DFT results

AsTeI (space group P3m1) was studied in r2SCAN+rVV10, where its formation energy equals -0.1 eV/atom. ⅔ CN + ⅓ P on the C face of 3C-SiC(111) at −2.5% strain was studied in HSE, where its ionisation potential equals 10.8 eV and its electron affinity equals 8.72 eV. Within r²SCAN, TbNbC2 (space group R-3m) is found to have a formation energy of -0.5 eV/atom. Within HSE, Ag2S (space group Cmcm) is found to have a theoretical band gap of 2.1 eV. Experiment gives Ag2S (P21/c) a band gap of 1.0 eV (300 K). Within r2SCAN+D4, rhombohedral YOF (space group R-3m) is found to have a density of 5.26 g/cm³ and an energy above competing phases of -29 meV/atom. Experimentally, it has a density of 5.23 g/cm³ (rhombohedral, powder, X-ray density, X-ray diffraction). Within GGA-PBE, ScIrAs (space group F-43m) is found to have a volume of 19 Å³/atom. The (110) facet of half-Heusler CaAuBi was studied in r²SCAN, where its surface energy equals 0.7 J/m2. Within r²SCAN, ZrGa3 (space group Pm-3m) is found to have a volume of 17 Å³/atom. Measurements on ZrGa3 (I4/mmm) find a volume of 17.21 Å³/atom (diffraction).